DFT (r2SCAN) predicts that the point defect V_N (q = 0) in Hf4ThN6 in #63 has a change in total cell magnetization due to one vacancy of 0.00 μB.

r2SCAN+D4 predicts that a (1 0 0)-oriented ordered SbTe0.5S2.5 surface in #63 has a surface energy γ of 0.10 J/m^2.

hybrid DFT (HSE06) predicts that Zn4Yb8Ba5O21 in #87 has an enthalpy of formation of -2.80 eV atom⁻¹.

DFT (r2SCAN) predicts that the point defect H_i in Zr5HfN3 in #65 has a single-atom hydrogen binding energy in the host of 0.62 eV, a change in cell volume induced by one extra hydrogen atom of -0.8 Å³ and a difference in total cell magnetic moment (with minus without one interstitial H atom) of 0.00 μB.

DFT (r2SCAN) gives orthorhombic Ni4B3 a magnetic moment of 0.00 μB/atom.

hybrid DFT (HSE06) predicts that ZnSrAsF in #129 (remark: or more) has a mh* in the heaviest direction (HSE06) of 50 mₑ.

r2SCAN+rVV10 gives AgCuCdSiS4 in I-4 a theoretical band gap Eg of 1.28 eV.

DFT-PBEsol gives a (2 2 1)-oriented Cu3Au-type SnPd3 surface a surface energy γ of 1.59 J/m^2.

DFT (r2SCAN) predicts that BiY3S6 in #11 has a magnetic moment of 0.00 μB/atom.

revTPSS gives Ni19Y3B10 in #12 a volume of 10.0 Å³/atom.

DFT (r2SCAN) gives ordered Sn0.75Ge0.25 in #115 a D_calc of 5.55 g cm⁻³, a decomposition energy ΔEd (compound minus competing phases) of 40 meV atom⁻¹, a cohesive energy per atom of 3.38 eV atom⁻¹ and an electronic DOS g(EF) of 0.04 per eV per atom.

DFT (r2SCAN) predicts that ScRhGe in Pnma has an elongation of the equilibrium morphology of 1.06, a flatness of the equilibrium crystal habit of 1.1, a percentage area of the main crystallographic form in the equilibrium habit of 25 %, an average surface energy γ_avg of the Wulff particle of 1.604 J/m^2, a formation energy at a particle size of 5 nm of -0.840 eV atom⁻¹ and a sphericity Ψ of the equilibrium particle shape of 0.94.

DFT (r2SCAN) predicts that FeSc2C2 in #12 has a D_calc of 4.22 g cm⁻³, a decomposition energy ΔEd (compound minus competing phases) of 32 meV atom⁻¹, a cohesive energy per atom of 6.04 eV atom⁻¹ and an electronic DOS g(EF) of 0.35 per eV per atom.

DFT (r2SCAN) gives a (0 1 1)-oriented HgAg2GeO4 surface in #42 a surface energy γ of 0.63 J/m^2.

DFT (r2SCAN) gives a (0 0 1)-oriented Al2Ba5Si2 surface in #71 a workfunction of 2.26 eV.

hybrid DFT (HSE06) gives MoBa2O5 in #1 a theoretical band gap Eg of 3.91 eV.

r2SCAN+rVV10 predicts that DyNd3 in #194 (remark: 4f moments left out) has a largest atom-resolved magnetic moment of 0.19 μB, a saturation magnetization of 0.00 T, an unsigned degree of spin polarisation at EF of 0.00 % and a lowest energy among non-FM spin configurations, referenced to FM of -8 meV per magnetic atom.

r2SCAN+rVV10 predicts that a (1 1 1)-oriented antifluorite potassium monoxide surface has an IP of 2.09 eV.

DFT (r2SCAN) predicts that a (1 1 0)-oriented La4SiO2 surface in #139 has a surface energy γ of 0.65 J/m^2.

r2SCAN+rVV10 predicts that Al2SeS2 in #109 has a bulk modulus of 34 GPa.

DFT (r2SCAN) predicts that a (0001)-oriented Ga3Ti5Mg surface in #193 has a surface energy γ of 1.76 J/m^2.

DFT (r2SCAN) predicts that a neutral O vacancy in Sr4CaO5 in R-3m has a change in total cell magnetization due to one vacancy of 0.00 μB.

r2SCAN+rVV10 gives Ti3InO in Cmcm a magnetic moment of 0.00 μB/atom.

r2SCAN+rVV10 predicts that a (3 1 0)-oriented PbSc3B surface in #221 has a workfunction of 3.37 eV.

DFT (r2SCAN) gives Cr10SrO15 in #64 a volume of 10.4 Å³/atom. In the lab, it shows a volume of 10.18 Å³/atom (diffraction).

r2SCAN+rVV10 gives Tm2SrO4 in #62 a D_calc of 8.40 g cm⁻³ and a decomposition energy ΔEd (compound minus competing phases) of -30 meV atom⁻¹.

hybrid DFT (HSE06) predicts that ThBa4O6 in #167 has a theoretical smallest valence-to-conduction band separation at the same k-point of 4.68 eV.

r2SCAN+rVV10 predicts that BaNpO4(OH)·H2O in P-1 has a D_calc of 5.58 g cm⁻³, a decomposition energy ΔEd (compound minus competing phases) of 36 meV atom⁻¹ and a cohesive energy per atom of 5.05 eV atom⁻¹.

r2SCAN with the RPA's correction gives MnAl2 in Immm a RPA-corrected mean E_vac for a set of vacancies of 1.73 eV.

hybrid DFT (HSE06) predicts that the point defect V_O (q = 0) in CsSbTeO6 in #74 has a change in total cell magnetization due to one vacancy of 0.00 μB.

DFT (r2SCAN) predicts that ZrAgZn in P4/nmm has a D_calc of 8.19 g cm⁻³, a decomposition energy ΔEd (compound minus competing phases) of 110 meV atom⁻¹, a cohesive energy per atom of 3.45 eV atom⁻¹ and an electronic DOS g(EF) of 0.76 per eV per atom.

a search for surface states (r2SCAN+rVV10) predicts that Mg3Hg2Se5 in I-4m2 has a theoretical energy depth to which empty surface states extend into the bandgap of 0.00 eV, a theoretical in-gap extent of occupied surface states above the bulk VBM of 0.00 eV and a theoretical combined extension of occupied and unoccupied surface states into the gap of 0.00 eV.